Relaxed structures from a DFT study of interstitial Ti in SiC (F-43m)

They can include metastable forms and reference structures, such as a clean host or a free molecule. Learned potentials proposed many of the starting structures, and made any amorphous part.

A periodic cell (C36Si36Ti, charge +3, net moment 1 μB), relaxed in HSE06 with forces of up to 0.24 eV/Å left:
73
Lattice="0 -4.3567 8.7134 8.7134 0 4.3567 -4.3567 8.7134 0" pbc="T T T"
C 1.101 1.087 1.076
C -1.09 3.263 1.082
Si 2.176 0.024 2.196
Si 0.016 2.176 2.154
Si 2.159 4.341 2.176
Si -2.164 4.355 2.177
Si 0.02 6.538 2.2
C -1.061 1.055 3.216
C 1.09 -1.079 3.257
C 3.271 1.087 3.269
C 1.083 3.255 3.261
C -1.089 5.444 3.266
C 3.221 5.417 3.297
C 1.095 7.626 3.276
Si 0.005 -0.007 4.348
Si 2.2 2.183 4.333
Si 0.039 4.386 4.323
Si -2.168 6.563 4.332
Si 4.359 0 4.357
Si 8.678 0.031 4.387
Si 6.536 2.153 4.373
Si 4.354 4.352 4.359
Si 2.159 6.542 4.375
C 3.279 -1.097 5.441
C 1.134 1.059 5.413
C 5.446 1.079 5.449
C -1.066 3.295 5.426
C 3.265 3.268 5.433
C -3.286 5.491 5.407
C 3.274 7.61 5.441
C 1.087 5.44 5.455
C 5.423 5.426 5.482
Si -0.002 -2.18 6.541
Si 4.382 -2.158 6.528
Si 2.204 -0.021 6.529
Si 6.53 -0.023 6.511
Ti -2.182 2.191 6.53
Si 0.232 2.156 6.537
Si 4.341 2.17 6.505
Si 2.204 4.371 6.524
Si -2.169 4.608 6.528
Si 4.345 6.542 6.558
C 1.092 -1.091 7.615
C 5.459 -1.085 7.625
C -1.047 1.084 7.649
C 3.266 1.093 7.617
C -3.286 3.302 7.631
C 1.125 3.293 7.636
C 5.425 3.279 7.585
C 3.271 5.44 7.623
C -1.057 5.5 7.65
Si 6.526 2.148 8.481
Si 2.178 -2.161 8.728
Si 6.526 -2.206 8.696
Si 0.042 -0.029 8.744
Si 4.316 -0.033 8.673
Si 2.179 2.169 8.711
Si 0.005 4.367 8.716
Si 4.355 4.363 8.705
Si -2.163 2.162 8.938
C 5.437 -3.266 9.799
C 3.265 -1.083 9.812
C 7.632 -1.122 9.779
C 1.09 1.094 9.806
C 5.408 1.081 9.774
C -1.067 3.293 9.842
C 3.232 3.295 9.786
Si 4.337 -2.202 10.885
Si 6.528 -0.208 10.894
Si 4.125 2.162 10.891
Si 2.151 4.375 10.899
C 7.623 -3.27 11.973
C 5.426 -1.132 12.002

A periodic cell (C36Si36Ti, charge +2, net moment 2 μB), relaxed in HSE06 with forces of up to 0.30 eV/Å left:
73
Lattice="0 -4.3567 8.7134 8.7134 0 4.3567 -4.3567 8.7134 0" pbc="T T T"
C 1.101 1.087 1.08
C -1.09 3.258 1.093
Si 2.181 0.023 2.193
Si 0.011 2.173 2.16
Si 2.162 4.34 2.178
Si -2.168 4.351 2.181
Si 0.025 6.534 2.198
C -1.068 1.059 3.218
C 1.09 -1.075 3.256
C 3.274 1.09 3.267
C 1.083 3.251 3.262
C -1.089 5.445 3.264
C 3.224 5.421 3.294
C 1.098 7.627 3.275
Si 2.199 2.182 4.337
Si 0.038 4.384 4.323
Si -2.17 6.565 4.33
Si 0 0.001 4.35
Si 4.359 0.001 4.354
Si 8.68 0.032 4.387
Si 6.537 2.162 4.369
Si 4.358 4.358 4.358
Si 2.164 6.538 4.371
C 3.279 -1.096 5.439
C 1.132 1.063 5.416
C 5.445 1.081 5.446
C -1.067 3.312 5.423
C 3.263 3.27 5.434
C -3.293 5.5 5.404
C 3.272 7.61 5.44
C 1.088 5.44 5.453
C 5.426 5.429 5.484
Si -0.007 -2.169 6.541
Si 4.382 -2.16 6.525
Si 2.201 -0.02 6.529
Si 6.53 -0.02 6.51
Ti -2.182 2.229 6.534
Si 4.336 2.167 6.507
Si 2.2 4.369 6.526
Si -2.172 4.615 6.525
Si 0.211 2.136 6.564
Si 4.348 6.543 6.555
C 1.101 -1.097 7.617
C 5.457 -1.088 7.615
C 3.265 1.083 7.617
C -3.289 3.318 7.636
C 1.125 3.29 7.638
C 5.416 3.278 7.585
C 3.268 5.446 7.623
C -1.037 1.044 7.666
C -1.054 5.501 7.65
Si 6.496 2.13 8.499
Si 2.179 -2.164 8.729
Si 6.526 -2.194 8.7
Si 0.032 -0.038 8.737
Si 4.328 -0.039 8.685
Si 2.179 2.164 8.711
Si 0.008 4.366 8.716
Si 4.352 4.364 8.704
Si -2.131 2.14 8.925
C 5.44 -3.263 9.799
C 3.258 -1.088 9.811
C 7.633 -1.111 9.779
C 5.395 1.044 9.763
C 1.093 1.085 9.807
C -1.058 3.292 9.844
C 3.231 3.293 9.783
Si 4.344 -2.191 10.884
Si 6.529 -0.17 10.892
Si 4.144 2.142 10.86
Si 2.157 4.375 10.895
C 7.623 -3.267 11.974
C 5.428 -1.121 12.001

A periodic cell (C36Si36Ti, charge +1, net moment 1 μB), relaxed in HSE06 with forces of up to 0.31 eV/Å left:
73
Lattice="0 -4.3567 8.7134 8.7134 0 4.3567 -4.3567 8.7134 0" pbc="T T T"
C 1.099 1.069 1.063
C -1.084 3.236 1.077
Si 0.012 2.152 2.147
Si 2.18 0.006 2.171
Si -2.165 4.33 2.164
Si 2.164 4.323 2.164
Si 0.022 6.515 2.178
C 1.088 -1.09 3.236
C -1.068 1.037 3.2
C 1.083 3.234 3.245
C -1.087 5.425 3.246
C 3.273 1.071 3.251
C 3.221 5.401 3.281
C 1.098 7.61 3.259
Si -0.004 -0.013 4.337
Si 4.359 -0.016 4.339
Si 2.195 2.163 4.323
Si 4.362 4.343 4.338
Si 0.034 4.363 4.316
Si -2.171 6.544 4.309
Si 8.68 0.015 4.365
Si 6.537 2.147 4.352
Si 2.165 6.521 4.357
C 3.277 -1.114 5.422
C 1.131 1.041 5.399
C 5.446 1.063 5.429
C -1.068 3.307 5.407
C 3.266 3.252 5.417
C 1.089 5.424 5.436
C -3.299 5.49 5.378
C 3.271 7.593 5.424
C 5.424 5.402 5.472
Si -0.009 -2.189 6.521
Si 2.197 -0.037 6.515
Si 6.53 -0.036 6.496
Si 0.188 2.103 6.545
Si 4.34 2.15 6.494
Ti -2.199 2.23 6.531
Si 2.194 4.348 6.508
Si -2.163 4.616 6.493
Si 0.023 6.533 6.51
Si 4.349 6.522 6.534
C 1.101 -1.122 7.603
C 5.455 -1.104 7.601
C 3.263 1.067 7.598
C -3.304 3.316 7.61
C 1.116 3.267 7.616
C 5.422 3.256 7.575
C 3.266 5.425 7.603
C -1.049 5.487 7.638
C -1.022 1.021 7.661
Si 6.504 2.104 8.5
Si 2.183 -2.187 8.714
Si 6.527 -2.213 8.684
Si 0.036 -0.048 8.723
Si 4.325 -0.048 8.672
Si 2.175 2.145 8.692
Si 0.005 4.35 8.697
Si 4.351 4.348 8.689
Si -2.107 2.086 8.909
C 5.381 1.036 9.747
C 5.44 -3.28 9.783
C 3.259 -1.107 9.798
C 7.626 -1.125 9.764
C 1.098 1.068 9.797
C -1.06 3.274 9.825
C 3.224 3.278 9.763
Si 4.137 2.112 10.833
Si 4.346 -2.209 10.869
Si 6.545 -0.155 10.884
Si 2.159 4.361 10.878
C 7.621 -3.28 11.958
C 5.435 -1.134 11.978

A periodic cell (C36Si36Ti), relaxed in HSE06 with forces of up to 0.36 eV/Å left:
73
Lattice="0 -4.3567 8.7134 8.7134 0 4.3567 -4.3567 8.7134 0" pbc="T T T"
C 1.1 1.084 1.083
C -1.084 3.249 1.105
Si 2.185 0.021 2.187
Si 0.012 2.169 2.171
Si 2.171 4.34 2.184
Si -2.167 4.352 2.182
Si 0.027 6.528 2.195
C -1.07 1.058 3.218
C 1.088 -1.069 3.251
C 3.276 1.09 3.268
C 1.083 3.254 3.265
C -1.087 5.446 3.263
C 3.224 5.421 3.297
C 1.103 7.627 3.276
Si 2.193 2.181 4.341
Si 0.026 4.379 4.333
Si -2.174 6.564 4.325
Si -0.008 0.011 4.355
Si 4.361 0.003 4.353
Si 8.683 0.035 4.373
Si 6.538 2.173 4.366
Si 4.366 4.367 4.351
Si 2.172 6.538 4.372
C 3.277 -1.096 5.436
C 1.127 1.067 5.419
C 5.446 1.084 5.445
C -1.08 3.327 5.414
C 3.265 3.272 5.431
C -3.302 5.512 5.394
C 3.274 7.615 5.44
C 1.091 5.439 5.451
C 5.431 5.429 5.483
Si -0.011 -2.163 6.54
Si 4.379 -2.166 6.524
Si 2.194 -0.016 6.531
Si 6.531 -0.015 6.516
Si 4.336 2.169 6.512
Ti -2.197 2.258 6.545
Si 2.193 4.363 6.528
Si -2.167 4.633 6.513
Si 4.352 6.54 6.549
Si 0.173 2.108 6.593
C 1.11 -1.108 7.62
C 5.453 -1.088 7.61
C 3.264 1.078 7.613
C -3.31 3.337 7.617
C 1.121 3.28 7.638
C 5.412 3.279 7.585
C 3.265 5.445 7.619
C -1.018 0.999 7.681
C -1.046 5.505 7.654
Si 6.487 2.121 8.516
Si 2.183 -2.174 8.728
Si 6.527 -2.189 8.701
Si 0.032 -0.041 8.736
Si 4.334 -0.032 8.694
Si 2.176 2.156 8.708
Si 0.005 4.362 8.709
Si 4.349 4.367 8.705
Si -2.08 2.096 8.904
C 5.44 -3.262 9.798
C 3.256 -1.093 9.811
C 7.626 -1.103 9.777
C 5.38 1.034 9.76
C 1.103 1.077 9.817
C -1.051 3.288 9.846
C 3.221 3.295 9.776
Si 4.146 2.124 10.837
Si 4.348 -2.186 10.885
Si 6.553 -0.126 10.91
Si 2.163 4.379 10.892
C 7.619 -3.258 11.974
C 5.431 -1.114 11.995

A periodic cell (C36Si36Ti, charge -2), relaxed in HSE06 with forces of up to 0.21 eV/Å left:
73
Lattice="0 -4.3567 8.7134 8.7134 0 4.3567 -4.3567 8.7134 0" pbc="T T T"
C 1.108 1.079 1.076
C -1.078 3.244 1.091
Si 2.189 0.006 2.179
Si 0.016 2.165 2.165
Si -2.161 4.34 2.175
Si 0.032 6.529 2.181
C -1.066 1.052 3.216
C 1.099 3.242 3.25
C 1.096 -1.081 3.251
C 3.28 1.08 3.259
C -1.077 5.444 3.252
C 3.232 5.411 3.279
C 1.109 7.619 3.265
Si 4.369 -0.008 4.345
Si 2.2 2.176 4.335
Si 0.03 4.355 4.319
Si 4.371 4.357 4.343
Si -2.166 6.551 4.326
Si -0.004 -0.001 4.353
Si 8.701 0.008 4.371
Si 6.544 2.168 4.358
Si 2.183 6.534 4.359
C 3.285 -1.105 5.428
C 1.137 1.053 5.412
C 5.452 1.074 5.438
C -1.03 3.287 5.388
C 3.27 3.263 5.427
C 1.1 5.433 5.433
C -3.283 5.49 5.4
C 3.277 7.605 5.439
C 5.435 5.418 5.478
Si 0.002 -2.174 6.533
Si 2.194 -0.029 6.523
Si 6.536 -0.024 6.516
Ti -2.178 2.205 6.539
Si 0.186 2.156 6.545
Si 4.345 2.165 6.51
Si 2.203 4.36 6.523
Si -2.158 4.568 6.508
Si 0.029 6.537 6.51
Si 4.359 6.536 6.546
C 1.11 -1.114 7.616
C 5.457 -1.104 7.601
C 3.265 1.07 7.602
C 1.137 3.283 7.633
C 5.417 3.274 7.575
C 3.276 5.438 7.618
C -1.042 5.488 7.636
C -1.019 1.016 7.669
C -3.297 3.293 7.651
Si 6.509 2.151 8.526
Si 2.191 -2.183 8.714
Si 6.535 -2.192 8.694
Si 0.026 -0.039 8.719
Si 4.352 -0.035 8.682
Si 2.184 2.158 8.701
Si 4.367 4.345 8.709
Si 0.012 4.351 8.698
Si -2.121 2.143 8.899
C 5.393 1.014 9.737
C 5.448 -3.268 9.791
C 3.266 -1.101 9.793
C 7.643 -1.126 9.769
C 1.105 1.072 9.803
C -1.041 3.288 9.838
C 3.229 3.286 9.77
Si 4.179 2.145 10.846
Si 4.352 -2.191 10.874
Si 6.529 -0.168 10.881
Si 2.181 -0.027 10.881
Si 2.173 4.368 10.883
C 7.631 -3.271 11.972
C 5.423 -1.137 11.997

A periodic cell (C36Si36Ti, charge +2), relaxed in HSE06 with forces of up to 0.23 eV/Å left:
73
Lattice="0 -4.3567 8.7134 8.7134 0 4.3567 -4.3567 8.7134 0" pbc="T T T"
C 1.098 1.068 1.06
C -1.086 3.245 1.063
Si 0.015 2.158 2.136
Si 2.177 0.008 2.176
Si -2.162 4.33 2.163
Si 2.16 4.323 2.162
Si 0.018 6.52 2.181
C 1.089 -1.095 3.236
C -1.064 1.037 3.195
C 1.083 3.234 3.245
C -1.086 5.424 3.248
C 3.272 1.071 3.252
C 3.217 5.398 3.284
C 1.096 7.61 3.26
Si 0.001 -0.02 4.332
Si 4.358 -0.016 4.34
Si 2.2 2.163 4.32
Si 4.357 4.336 4.342
Si 0.037 4.364 4.316
Si -2.169 6.544 4.311
Si 8.677 0.011 4.367
Si 6.538 2.139 4.353
Si 2.159 6.522 4.361
C 3.278 -1.115 5.424
C 1.132 1.037 5.394
C 5.448 1.062 5.429
C 3.268 3.249 5.419
C -1.058 3.296 5.421
C 1.086 5.423 5.44
C -3.294 5.481 5.38
C 3.271 7.59 5.426
C 5.418 5.396 5.476
Si -0.005 -2.198 6.521
Si 2.201 -0.037 6.511
Si 6.529 -0.039 6.495
Si 0.205 2.13 6.506
Ti -2.2 2.191 6.536
Si 4.347 2.151 6.492
Si 2.197 4.348 6.507
Si -2.154 4.606 6.486
Si 0.022 6.535 6.513
Si 4.344 6.521 6.538
C 1.093 -1.114 7.599
C 5.456 -1.101 7.61
C 3.264 1.076 7.596
C -3.296 3.292 7.621
C 1.114 3.269 7.613
C 5.433 3.252 7.58
C 3.267 5.42 7.603
C -1.055 5.484 7.638
C -1.036 1.069 7.652
Si 6.534 2.117 8.493
Si 2.179 -2.184 8.714
Si 6.527 -2.223 8.681
Si 0.045 -0.037 8.726
Si 4.314 -0.042 8.663
Si 2.175 2.152 8.691
Si 4.354 4.346 8.69
Si 0.004 4.352 8.7
Si -2.141 2.111 8.934
C 5.438 -3.281 9.783
C 3.262 -1.101 9.796
C 7.632 -1.137 9.761
C 1.095 1.078 9.794
C 5.387 1.062 9.764
C -1.064 3.28 9.827
C 3.227 3.279 9.767
Si 4.34 -2.214 10.869
Si 6.535 -0.194 10.863
Si 4.12 2.123 10.853
Si 2.153 4.361 10.88
C 7.623 -3.286 11.956
C 5.436 -1.14 11.978

A periodic cell (C36Si36Ti, net moment 2 μB), relaxed in HSE06 with forces of up to 0.21 eV/Å left:
73
Lattice="0 -4.3567 8.7134 8.7134 0 4.3567 -4.3567 8.7134 0" pbc="T T T"
C 1.098 1.087 1.08
C -1.086 3.255 1.092
Si 2.18 0.022 2.19
Si 0.01 2.172 2.166
Si -2.165 4.348 2.183
Si 2.167 4.339 2.174
Si 0.021 6.538 2.191
C -1.071 1.059 3.222
C 1.088 -1.074 3.256
C 3.272 1.089 3.269
C 1.09 3.251 3.256
C -1.084 5.449 3.259
C 3.221 5.416 3.292
C 1.1 7.628 3.274
Si 2.194 2.182 4.342
Si 0.028 4.371 4.327
Si -2.169 6.56 4.33
Si -0.007 0.005 4.357
Si 4.36 0.001 4.355
Si 8.683 0.026 4.383
Si 6.535 2.166 4.37
Si 4.359 4.361 4.356
Si 2.169 6.538 4.372
C 3.278 -1.096 5.438
C 1.128 1.06 5.419
C 5.445 1.08 5.448
C -1.041 3.306 5.403
C 3.264 3.269 5.436
C 1.09 5.441 5.444
C -3.289 5.499 5.403
C 3.271 7.612 5.444
C 5.425 5.421 5.49
Si -0.004 -2.172 6.537
Si 2.192 -0.019 6.528
Si 6.53 -0.017 6.52
Si 0.18 2.162 6.538
Si 4.341 2.17 6.515
Si 2.195 4.37 6.527
Si -2.149 4.596 6.502
Si 0.023 6.547 6.521
Ti -2.2 2.221 6.561
Si 4.349 6.541 6.554
C 1.099 -1.103 7.62
C 5.453 -1.092 7.615
C 3.258 1.085 7.61
C -3.307 3.309 7.65
C 1.121 3.291 7.636
C 5.42 3.276 7.592
C 3.27 5.443 7.623
C -1.051 5.5 7.648
C -1.026 1.044 7.676
Si 6.517 2.15 8.535
Si 2.183 -2.171 8.726
Si 6.529 -2.192 8.7
Si 0.03 -0.026 8.735
Si 4.333 -0.024 8.683
Si 2.175 2.168 8.708
Si 0.006 4.368 8.711
Si 4.357 4.36 8.713
Si -2.123 2.133 8.929
C 5.441 -3.257 9.8
C 3.261 -1.089 9.805
C 7.633 -1.116 9.779
C 5.385 1.038 9.752
C 1.097 1.088 9.811
C -1.055 3.301 9.845
C 3.224 3.296 9.781
Si 4.342 -2.188 10.885
Si 6.524 -0.156 10.883
Si 4.149 2.137 10.852
Si 2.16 4.379 10.893
C 7.623 -3.262 11.976
C 5.425 -1.123 12.001

A periodic cell (C36Si36Ti, net moment 4 μB), relaxed in HSE06 with forces of up to 0.20 eV/Å left:
73
Lattice="0 -4.3567 8.7134 8.7134 0 4.3567 -4.3567 8.7134 0" pbc="T T T"
C 1.094 1.096 1.088
C -1.088 3.255 1.098
Si 2.177 0.016 2.183
Si 0.01 2.179 2.174
Si 2.173 4.341 2.177
Si -2.167 4.356 2.177
Si 0.019 6.538 2.187
C -1.072 1.063 3.231
C 1.089 -1.078 3.257
C 3.272 1.085 3.264
C 1.093 3.259 3.263
C 3.225 5.427 3.29
C -1.086 5.454 3.258
C 1.097 7.629 3.271
Si 2.197 2.182 4.337
Si 0.03 4.379 4.329
Si -2.17 6.559 4.334
Si -0.003 0.001 4.354
Si 4.359 0 4.354
Si 8.688 0.029 4.383
Si 6.531 2.169 4.373
Si 4.359 4.362 4.353
Si 2.171 6.548 4.371
C 3.278 -1.097 5.439
C 1.134 1.062 5.417
C -1.031 3.314 5.392
C 3.265 3.268 5.435
C -3.284 5.49 5.412
C 1.098 5.451 5.443
C 3.266 7.622 5.446
C 5.443 1.08 5.451
C 5.429 5.431 5.474
Si -0.001 -2.173 6.543
Si 2.192 -0.021 6.531
Si 6.527 -0.015 6.526
Ti -2.181 2.186 6.537
Si 0.19 2.168 6.539
Si 4.341 2.17 6.517
Si 2.198 4.371 6.524
Si -2.173 4.558 6.527
Si 0.02 6.544 6.522
Si 4.351 6.545 6.545
C 1.102 -1.103 7.625
C 5.449 -1.098 7.615
C 3.258 1.083 7.615
C 1.13 3.29 7.637
C 5.419 3.281 7.586
C 3.274 5.444 7.619
C -1.06 5.49 7.643
C -1.021 1.015 7.665
C -3.317 3.323 7.676
Si 6.525 2.172 8.548
Si 2.18 -2.172 8.726
Si 6.53 -2.195 8.694
Si 0.025 -0.029 8.737
Si 4.334 -0.032 8.686
Si 2.179 2.167 8.712
Si 0.003 4.359 8.706
Si 4.36 4.357 8.711
Si -2.173 2.188 8.878
C 5.44 -3.262 9.795
C 3.258 -1.095 9.804
C 7.638 -1.128 9.772
C 5.379 1.025 9.753
C 1.1 1.086 9.811
C -1.058 3.292 9.835
C 3.227 3.297 9.783
Si 4.341 -2.191 10.881
Si 6.535 -0.186 10.894
Si 4.169 2.171 10.876
Si 2.161 4.38 10.896
C 7.613 -3.255 11.983
C 5.417 -1.131 12.004

A periodic cell (C36Si36Ti, charge -1, net moment 3 μB), relaxed in HSE06 with forces of up to 0.20 eV/Å left:
73
Lattice="0 -4.3567 8.7134 8.7134 0 4.3567 -4.3567 8.7134 0" pbc="T T T"
C 1.091 1.094 1.087
C -1.085 3.256 1.098
Si 2.176 0.017 2.182
Si 0.008 2.176 2.175
Si 2.176 4.343 2.177
Si -2.164 4.356 2.178
Si 0.017 6.537 2.184
C -1.073 1.059 3.228
C 1.088 -1.076 3.256
C 3.272 1.085 3.264
C 1.095 3.256 3.26
C 3.224 5.424 3.292
C -1.083 5.454 3.259
C 1.095 7.63 3.271
Si 2.196 2.182 4.338
Si 0.031 4.376 4.33
Si -2.171 6.556 4.331
Si -0.008 0.004 4.357
Si 4.359 0.001 4.356
Si 8.687 0.026 4.381
Si 6.533 2.169 4.373
Si 4.364 4.366 4.351
Si 2.171 6.547 4.37
C 3.276 -1.098 5.439
C 1.133 1.06 5.414
C -1.026 3.319 5.393
C 3.268 3.268 5.434
C -3.288 5.495 5.407
C 1.098 5.45 5.442
C 3.264 7.619 5.448
C 5.443 1.08 5.451
C 5.43 5.427 5.479
Si -0.003 -2.176 6.544
Si 2.189 -0.019 6.531
Si 6.525 -0.015 6.529
Ti -2.182 2.205 6.537
Si 0.183 2.154 6.544
Si 4.343 2.17 6.521
Si 2.196 4.37 6.523
Si -2.173 4.572 6.525
Si 0.02 6.541 6.522
Si 4.351 6.543 6.546
C 1.102 -1.107 7.625
C 5.446 -1.098 7.617
C 3.258 1.081 7.612
C 1.128 3.288 7.635
C 5.422 3.281 7.589
C 3.271 5.443 7.618
C -1.055 5.492 7.646
C -1.012 1.022 7.669
C -3.321 3.329 7.675
Si 6.522 2.16 8.552
Si 2.179 -2.179 8.727
Si 6.528 -2.196 8.696
Si 0.027 -0.023 8.734
Si 4.334 -0.024 8.69
Si 2.179 2.165 8.711
Si 0.004 4.36 8.706
Si 4.36 4.359 8.711
Si -2.168 2.174 8.874
C 5.44 -3.264 9.797
C 3.258 -1.097 9.804
C 7.634 -1.126 9.775
C 5.373 1.028 9.752
C 1.102 1.085 9.813
C -1.061 3.292 9.833
C 3.229 3.295 9.784
Si 4.343 -2.19 10.881
Si 6.534 -0.167 10.894
Si 4.174 2.159 10.872
Si 2.163 4.379 10.896
C 7.612 -3.255 11.983
C 5.421 -1.129 12.003

A periodic cell (C36Si36Ti, charge -1, net moment 1 μB), relaxed in HSE06 with forces of up to 0.20 eV/Å left:
73
Lattice="0 -4.3567 8.7134 8.7134 0 4.3567 -4.3567 8.7134 0" pbc="T T T"
C 1.101 1.09 1.087
C -1.086 3.253 1.105
Si 2.182 0.017 2.188
Si 0.01 2.174 2.176
Si 2.176 4.34 2.181
Si -2.167 4.354 2.185
Si 0.025 6.536 2.192
C -1.073 1.059 3.223
C 1.088 -1.074 3.255
C 3.273 1.089 3.264
C 1.091 3.252 3.26
C 3.226 5.42 3.294
C -1.084 5.452 3.262
C 1.103 7.631 3.272
Si 2.192 2.18 4.341
Si 0.03 4.376 4.324
Si -2.174 6.559 4.331
Si -0.011 0.007 4.356
Si 4.36 0.003 4.352
Si 8.684 0.029 4.384
Si 6.537 2.177 4.368
Si 4.361 4.365 4.352
Si 2.174 6.542 4.367
C 3.278 -1.096 5.435
C 1.123 1.065 5.422
C 5.446 1.082 5.446
C -1.052 3.311 5.393
C 3.262 3.268 5.432
C 1.093 5.444 5.446
C -3.294 5.499 5.405
C 3.267 7.615 5.446
C 5.431 5.431 5.48
Si -0.007 -2.167 6.541
Si 4.375 -2.167 6.521
Si 2.19 -0.02 6.529
Si 6.529 -0.015 6.524
Ti -2.195 2.223 6.54
Si 4.336 2.171 6.515
Si 2.193 4.364 6.528
Si -2.162 4.595 6.519
Si 0.164 2.141 6.57
Si 4.349 6.543 6.55
C 1.104 -1.105 7.623
C 5.451 -1.094 7.611
C 3.259 1.08 7.61
C 1.121 3.285 7.638
C 5.41 3.28 7.584
C 3.266 5.444 7.619
C -1.049 5.5 7.649
C -1.023 1.011 7.684
C -3.311 3.315 7.653
Si 6.507 2.152 8.524
Si 2.184 -2.174 8.724
Si 6.53 -2.187 8.699
Si 0.027 -0.036 8.738
Si 4.334 -0.03 8.687
Si 2.178 2.164 8.707
Si 0.003 4.362 8.706
Si 4.353 4.362 8.709
Si -2.112 2.138 8.895
C 5.442 -3.26 9.798
C 3.258 -1.093 9.806
C 7.632 -1.113 9.778
C 5.378 1.026 9.751
C 1.103 1.084 9.816
C -1.051 3.294 9.843
C 3.224 3.296 9.777
Si 4.156 2.14 10.848
Si 4.346 -2.184 10.884
Si 6.55 -0.146 10.907
Si 2.169 4.38 10.892
C 7.622 -3.258 11.98
C 5.423 -1.119 12

A periodic cell (C36Si36Ti, charge +1, net moment 3 μB), relaxed in HSE06 with forces of up to 0.23 eV/Å left:
73
Lattice="0 -4.3567 8.7134 8.7134 0 4.3567 -4.3567 8.7134 0" pbc="T T T"
C 1.101 1.073 1.065
C -1.091 3.239 1.078
Si 0.013 2.157 2.148
Si 2.18 0.003 2.176
Si -2.17 4.335 2.163
Si 0.022 6.522 2.18
C 1.089 -1.094 3.24
C -1.069 1.044 3.205
C 1.086 3.235 3.246
C -1.089 5.433 3.244
C 3.271 1.071 3.251
C 3.224 5.403 3.272
C 1.1 7.61 3.258
Si -0.001 -0.016 4.336
Si 4.36 -0.017 4.338
Si 2.196 2.164 4.323
Si 4.355 4.34 4.34
Si 0.028 4.36 4.307
Si -2.17 6.545 4.317
Si 8.687 0.008 4.369
Si 6.533 2.147 4.353
Si 2.167 6.522 4.355
C 3.278 -1.113 5.422
C 1.129 1.046 5.404
C 5.444 1.062 5.431
C -1.049 3.275 5.384
C 3.26 3.252 5.42
C 1.088 5.424 5.432
C -3.285 5.474 5.394
C 3.271 7.596 5.426
C 5.425 5.411 5.465
Si -0.001 -2.188 6.524
Si 2.196 -0.037 6.512
Si 6.53 -0.036 6.5
Ti -2.183 2.175 6.522
Si 0.197 2.154 6.527
Si 4.336 2.152 6.493
Si 2.198 4.355 6.513
Si -2.168 4.558 6.506
Si 0.023 6.534 6.506
Si 4.347 6.526 6.538
C 1.098 -1.113 7.603
C 5.455 -1.108 7.599
C 3.261 1.068 7.6
C -3.299 3.281 7.641
C 1.127 3.277 7.625
C 5.411 3.264 7.565
C 3.271 5.428 7.608
C -1.058 5.479 7.627
C -1.042 1.02 7.653
Si 6.515 2.147 8.493
Si 2.181 -2.181 8.709
Si 6.529 -2.209 8.682
Si 0.026 -0.05 8.722
Si 4.334 -0.05 8.666
Si 2.177 2.151 8.695
Si 0.005 4.348 8.695
Si 4.356 4.341 8.695
Si -2.151 2.153 8.903
C 5.397 1.019 9.74
C 5.439 -3.275 9.782
C 3.261 -1.104 9.791
C 7.64 -1.138 9.759
C 1.093 1.07 9.793
C -1.054 3.28 9.829
C 3.225 3.279 9.766
Si 4.34 -2.208 10.869
Si 6.526 -0.208 10.874
Si 2.164 -0.035 10.874
Si 4.154 2.149 10.857
Si 2.158 4.361 10.879
C 7.624 -3.281 11.961
C 5.417 -1.147 11.99

A periodic cell (C36Si36Ti, charge +4), relaxed in DD-RSH-CAM with forces of up to 0.28 eV/Å left:
73
Lattice="0 -4.3567 8.7134 8.7134 0 4.3567 -4.3567 8.7134 0" pbc="T T T"
C 1.104 1.088 1.077
C -1.095 3.264 1.083
Si 2.176 0.023 2.201
Si 0.018 2.18 2.154
Si 2.158 4.341 2.174
Si -2.167 4.358 2.176
Si 0.023 6.539 2.203
C -1.062 1.061 3.221
C 1.089 -1.081 3.259
C 3.27 1.087 3.267
C 1.083 3.257 3.267
C -1.092 5.446 3.266
C 3.224 5.42 3.293
C 1.096 7.626 3.275
Si 0.012 -0.007 4.346
Si 2.206 2.183 4.332
Si 0.043 4.397 4.315
Si -2.167 6.566 4.335
Si 4.358 0 4.354
Si 8.674 0.039 4.395
Si 6.533 2.151 4.376
Si 4.349 4.348 4.361
Si 2.158 6.543 4.374
C 3.279 -1.095 5.44
C 1.136 1.064 5.416
C 5.444 1.077 5.448
C -1.077 3.278 5.428
C 3.263 3.269 5.434
C -3.281 5.483 5.414
C 3.275 7.612 5.441
C 1.086 5.44 5.458
C 5.42 5.43 5.479
Si 0.002 -2.179 6.542
Si 4.379 -2.156 6.525
Si 2.207 -0.022 6.529
Si 6.528 -0.02 6.511
Ti -2.177 2.173 6.532
Si 0.247 2.18 6.523
Si 4.339 2.168 6.502
Si 2.207 4.372 6.524
Si -2.17 4.6 6.53
Si 4.343 6.544 6.56
C 1.092 -1.086 7.614
C 5.461 -1.088 7.623
C -1.078 1.075 7.633
C 3.27 1.091 7.621
C -3.274 3.284 7.632
C 1.126 3.295 7.639
C 5.418 3.282 7.582
C 3.271 5.442 7.623
C -1.062 5.492 7.646
Si 6.535 2.171 8.465
Si 2.178 -2.157 8.728
Si 6.528 -2.206 8.694
Si 0.04 -0.039 8.749
Si 4.318 -0.044 8.668
Si 2.18 2.168 8.71
Si 0.008 4.366 8.72
Si 4.351 4.364 8.703
Si -2.178 2.188 8.956
C 5.438 -3.263 9.798
C 3.266 -1.082 9.811
C 7.642 -1.127 9.774
C 1.086 1.094 9.8
C 5.432 1.074 9.79
C -1.063 3.294 9.845
C 3.229 3.296 9.783
Si 4.334 -2.204 10.885
Si 6.529 -0.248 10.891
Si 4.112 2.182 10.897
Si 2.149 4.377 10.899
C 7.625 -3.269 11.974
C 5.42 -1.136 12.004
